First-principles data

LaPd₃B (P4mm) by r²SCAN -> volume 16.6 Å³ per atom [measured: LaPd3B (Pm-3m): volume = 15.13 Å³/atom (diffraction)]
Cs3Tl2NpBr9 (P-3m1) by r²SCAN+rVV10 -> conduction-band effective mass 15.00 m_e
Ca₂Mg₃H₁₀ (C2/m) by r²SCAN -> ΔHf -0.39 eV/atom
Rb₃Ag₂NpBr₉ (P-3m1) by r²SCAN+U -> ΔHf -1.47 eV/atom
Mg₃Te₄O₁₁ (P-1) by r²SCAN + SOC -> valence-band spin splitting Δv 0.00 meV, k-linear spin-splitting coefficient of the valence band 0.00 eV Å, spin splitting of the conduction band 0.00 meV, linear spin-splitting coefficient of the conduction band 0.00 eV Å
CoCu14In (Amm2) by r²SCAN -> magnetic moment per atom 0.00 μ_B/atom
C₂₁H₁₉P (P1) by r²SCAN+rVV10 -> C45 -0.7 GPa, C46 1.0 GPa, C56 0.0 GPa
RbKZrO₃ (C2/c) by r²SCAN -> conduction-band effective mass 0.51 m_e
Y₂Ag₂Zn (P4/mbm) by r²SCAN -> K0 70 GPa
LiYNiGe (F-43m) by r²SCAN -> ΔHf -0.57 eV/atom
Zn₂Mn₉O₁₃ (P-1) by r²SCAN+U -> C24 -3.1 GPa, C25 1.4 GPa, C26 -47.2 GPa, C34 -0.7 GPa, C35 3.8 GPa, C36 -35.9 GPa
Zn₂(O₂)(SeO₄)₂ (P2₁/c) by r²SCAN -> VB1–VB2 splitting in the spin channel of the VBM 0.00 eV, depth of the opposite-spin valence-band top below the VBM 0.41 eV
LiMnO(AsO₄) (P-1) by r²SCAN+U -> electron effective mass me* at 27° to [1−11] 2.3 m_e, electron effective mass at 14° from the normal to the ac plane 3.7 m_e, electron effective mass me* at 14° to [10−1] 24 m_e
LaCo2B2C (I4/mmm) by r²SCAN -> plasma frequency ωp 3.16 eV, RMS Fermi velocity 3.59 ×10⁵ m/s, resistivity–mean free path product (ρλ) 18.8 ×10⁻¹⁶ Ω m², ωp,min 2.24 eV, ħω_p (max) 3.53 eV, ρ0λ along the best axis 14.4 ×10⁻¹⁶ Ω m²
La₄SnSbTe₂ (P2/m) by r²SCAN+rVV10 -> average atomic basin volume of lanthanum from Bader analysis 24.9 Å^3, average atomic basin volume of tin from Bader analysis 44.7 Å^3, average atomic basin volume of antimony from Bader analysis 44.4 Å^3, average atomic basin volume of tellurium from Bader analysis 44.3 Å^3
AgPdO2 (P2/m) by r²SCAN -> C44 40.4 GPa, C55 31.5 GPa, C66 19.8 GPa, C15 7.2 GPa, C25 10.6 GPa, C35 2.9 GPa